DFT results

1. SrMo3O6(PO4)2 (P21/m): r2SCAN+U (remark: without LO-TO splitting) top zone-centre optical mode 1165 cm-1
2. ThCl4 (I41/a): r2SCAN+rVV10 (remark: without LO-TO splitting) top zone-centre optical mode 299 cm-1
3. Rb2KFeF6 (Fm-3m): r2SCAN+U (remark: has imaginary modes; without LO-TO splitting) top zone-centre optical mode 539 cm-1
4. barite-type BaBeF4: r2SCAN (remark: without LO-TO splitting) top zone-centre optical mode 941 cm-1
5. Zr5AlSb3 (P63/mcm): r2SCAN (remark: without LO-TO splitting) top zone-centre optical mode 351 cm-1
6. α-Ga2O3 (R-3c): r2SCAN (remark: without LO-TO splitting) top zone-centre optical mode 700 cm-1; vs measured: Ga2O3 (corundum, R-3c): highest zone-centre phonon = 686.7 cm⁻¹ (film, Raman scattering)
7. UFe3B2 (P6/mmm): r2SCAN (remark: without LO-TO splitting) top zone-centre optical mode 614 cm-1
8. MnGeO3 ilmenite: PBEsol+U (remark: without LO-TO splitting) top zone-centre optical mode 670 cm-1
9. B20 PtAl: r2SCAN (remark: without LO-TO splitting) top zone-centre optical mode 340 cm-1
10. CsB3H8 (Cmcm): r2SCAN (remark: without LO-TO splitting) top zone-centre optical mode 2556 cm-1
11. LaAgSb2 (P4/nmm): r2SCAN+rVV10 (remark: without LO-TO splitting) top zone-centre optical mode 156 cm-1; vs measured: highest zone-centre phonon = 151 cm⁻¹ (single crystal, 295 K, Raman)
12. AgAs3O8 (C2/m): r2SCAN (remark: without LO-TO splitting) top zone-centre optical mode 963 cm-1